DFT results

| crystal | symmetry | system | functional | remark | result | measured |
|---|---|---|---|---|---|---|
| ZnCd₃S₄ | P3m1 | neutral S monovacancy (site 2 of 8), 48-atom cell | hybrid DFT (HSE06) | - | calculated largest spacing between adjacent energy levels near the Fermi level 2.385 eV; calculated gap between the highest occupied and lowest unoccupied levels 2.385 eV | - |
| lanthanum(III) tungstate | C2/c | Fe on the W site (4-fold site), 1 in 6 | DFT (PBEsol) | - | calculated largest spacing between adjacent energy levels near the Fermi level 1.083 eV; calculated gap between the highest occupied and lowest unoccupied levels 1.083 eV | - |
| ScSH | P6̄m2 | Zr on the Sc site, 1 in 8 | hybrid DFT (HSE06) | - | calculated largest spacing between adjacent energy levels near the Fermi level 1.635 eV; calculated gap between the highest occupied and lowest unoccupied levels 0.000 eV | - |
| K₂MgH₄Cr₂O₁₀ | P1̄ | As on the O site (site 3 of 5), 1 in 20 | PBE0 | doubtful | calculated largest spacing between adjacent energy levels near the Fermi level 2.178 eV | - |
| cubic calcium metasilicate perovskite | - | H on the O site, 1 in 24 | hybrid DFT (HSE06) | - | calculated largest spacing between adjacent energy levels near the Fermi level 4.030 eV; calculated gap between the highest occupied and lowest unoccupied levels 1.175 eV; net spin magnetic moment per cell 1 μ_B; highest spin moment of any atom 0.119 μ_B | - |
| AuLaSrSTe₂ | Cmcm | - | AM05 | - | calculated largest spacing between adjacent energy levels near the Fermi level 0.810 eV; calculated gap between the highest occupied and lowest unoccupied levels 0.810 eV | - |
| Cd2HgZn3S6 | Pm | neutral Hg-on-Cd antisite (site 2 of 2), 24-atom cell | DFT-LDA | - | calculated largest spacing between adjacent energy levels near the Fermi level 0.713 eV; calculated gap between the highest occupied and lowest unoccupied levels 0.713 eV | - |
| scandium(III) selenide | P3̄1c | neutral Se self-interstitial, 40-atom cell | HISS | - | calculated largest spacing between adjacent energy levels near the Fermi level 1.980 eV; calculated gap between the highest occupied and lowest unoccupied levels 1.980 eV | undoped Sc2Se3 (Fddd): band gap 2.13 eV |
| TlSe-type GaInTe₂ | - | S on the Te site, 6.25% S | r²SCANh | - | calculated largest spacing between adjacent energy levels near the Fermi level 0.420 eV; calculated gap between the highest occupied and lowest unoccupied levels 0.420 eV | - |
| cubic potassium tantalate | - | As on the Ta site, 12.5% As | evGW@r²SCAN | doubtful: the k-mesh, or the interpolation on it, may be too coarse | calculated largest spacing between adjacent energy levels near the Fermi level 3.457 eV; calculated gap between the highest occupied and lowest unoccupied levels 3.457 eV | KTaO3 (Pm-3m): band gap 3.6 eV (n-type) |
| geikielite (MgTiO3) | R-3 | - | hybrid DFT (HSE06) | - | calculated largest spacing between adjacent energy levels near the Fermi level 5.250 eV; calculated gap between the highest occupied and lowest unoccupied levels 5.250 eV | band gap 3.7 eV (geikielite) |
| MgV2O6 | C2/m | Se substituting for O (5-fold site), 1 in 36 | hybrid DFT (HSE06) | - | calculated largest spacing between adjacent energy levels near the Fermi level 2.710 eV; calculated gap between the highest occupied and lowest unoccupied levels 2.710 eV | - |
| SnZn₂Se₄ | P4̄2m | neutral Sn monovacancy, 28-atom cell | DFT (PBEsol) | - | calculated largest spacing between adjacent energy levels near the Fermi level 0.617 eV; calculated gap between the highest occupied and lowest unoccupied levels 0.617 eV | - |
| wurtzite-stannite copper zinc germanium sulfide | - | Cd on the Cu site, 1 in 8 | DFT-LDA | doubtful | calculated largest spacing between adjacent energy levels near the Fermi level 0.223 eV | undoped Cu2ZnGeS4 (orthorhombic, Pmn21): band gap 2.1 eV |
| tungsten trioxide | P4̄2₁m | - | HISS | - | calculated largest spacing between adjacent energy levels near the Fermi level 3.143 eV; calculated gap between the highest occupied and lowest unoccupied levels 3.143 eV | WO3 (P21/c): band gap 2.7 eV (indirect) |
| Ge₃Si | P3 | Sb on the Si site (site 1 of 3), 5.56% Sb | hybrid DFT (HSE06) | - | calculated largest spacing between adjacent energy levels near the Fermi level 0.624 eV; calculated gap between the highest occupied and lowest unoccupied levels 0.000 eV | - |
| Zn7S3Se4 | R3m | - | sX-LDA | - | calculated largest spacing between adjacent energy levels near the Fermi level 2.314 eV; calculated gap between the highest occupied and lowest unoccupied levels 2.314 eV | - |
| Zn₃Hg₄CdTe₈ | Cmm2 | - | r²SCAN+rVV10 | - | calculated largest spacing between adjacent energy levels near the Fermi level 0.459 eV; calculated gap between the highest occupied and lowest unoccupied levels 0.459 eV | - |
| Ba2WO5 | Pnma | Co substituting for W, 1 in 4 | hybrid DFT (HSE06) | doubtful: the cell isn't fully relaxed | calculated largest spacing between adjacent energy levels near the Fermi level 1.444 eV; calculated gap between the highest occupied and lowest unoccupied levels 1.444 eV; net spin magnetic moment per cell 3 μ_B; highest spin moment of any atom 1.888 μ_B | undoped Ba2WO5 (Pnma): band gap 3.9 eV (powder, UV-vis diffuse reflectance) |
| AlGa₂InP₄ | I4̄ | Se on the P site, 1 in 16 | DFT (PBEsol) | - | calculated largest spacing between adjacent energy levels near the Fermi level 1.327 eV; calculated gap between the highest occupied and lowest unoccupied levels 0.000 eV | - |
| AlGa₃P₂Sb₂ | Pmm2 | - | hybrid DFT (HSE06) | - | calculated largest spacing between adjacent energy levels near the Fermi level 0.942 eV; calculated gap between the highest occupied and lowest unoccupied levels 0.942 eV | - |
| B2NP | P-4m2 | Si substituting for N, 1 in 16 | OFR2 | - | calculated largest spacing between adjacent energy levels near the Fermi level 1.262 eV; calculated gap between the highest occupied and lowest unoccupied levels 0.000 eV | - |
| 8H-cadmium iodide | P3m1 | Se on the I site (site 2 of 8), 1 in 24 | DFT-LDA | - | calculated largest spacing between adjacent energy levels near the Fermi level 1.749 eV; calculated gap between the highest occupied and lowest unoccupied levels 0.050 eV | undoped CdI2 (phase not stated): band gap 3.5 eV |
| silicon phosphide | - | neutral P monovacancy in a sheet, 64-atom cell | hybrid DFT (HSE06) | - | calculated largest spacing between adjacent energy levels near the Fermi level 0.708 eV; calculated gap between the highest occupied and lowest unoccupied levels 0.000 eV | - |
| calcium titanate-type magnesium aluminate | - | Sb on the Mg site, 1 in 10 | DFT (PBEsol) | - | calculated largest spacing between adjacent energy levels near the Fermi level 3.096 eV; calculated gap between the highest occupied and lowest unoccupied levels 0.359 eV | - |
| Ag2CdSiSe2Te2 | C2 | Zn substituting for Ag, 25% Zn | hybrid DFT (HSE06) | - | calculated largest spacing between adjacent energy levels near the Fermi level 0.808 eV; calculated gap between the highest occupied and lowest unoccupied levels 0.000 eV | - |
| Pb₄MgSe₅ | C2/m | neutral antisite Mg on the Pb sublattice (site 1 of 2), 30-atom cell | hybrid DFT (HSE06) | - | calculated largest spacing between adjacent energy levels near the Fermi level 1.234 eV; calculated gap between the highest occupied and lowest unoccupied levels 1.234 eV | - |
| In2GaAl5N8 | Cm | neutral N vacancy (site 6 of 8), 32-atom cell | r²SCAN+D3(BJ) | - | calculated largest spacing between adjacent energy levels near the Fermi level 1.754 eV; calculated gap between the highest occupied and lowest unoccupied levels 0.036 eV | - |
| ferric chloride | P1 | - | r²SCAN+D3(BJ) | - | calculated largest spacing between adjacent energy levels near the Fermi level 1.720 eV; calculated gap between the highest occupied and lowest unoccupied levels 1.720 eV | - |
| Hg2Zn4S3Se3 | P1 | - | B1WC | - | calculated largest spacing between adjacent energy levels near the Fermi level 1.331 eV; calculated gap between the highest occupied and lowest unoccupied levels 1.331 eV | - |
| Al₂In₅NP₆ | Cm | Cd on the In site (site 1 of 5), 6.67% Cd | hybrid DFT (HSE06) | - | calculated largest spacing between adjacent energy levels near the Fermi level 1.223 eV; calculated gap between the highest occupied and lowest unoccupied levels 0.000 eV | - |
| AgBaF₅ | P1̄ | neutral F monovacancy (site 2 of 5), 28-atom cell | DFT (r2SCAN) | - | calculated largest spacing between adjacent energy levels near the Fermi level 3.881 eV; calculated gap between the highest occupied and lowest unoccupied levels 0.869 eV | - |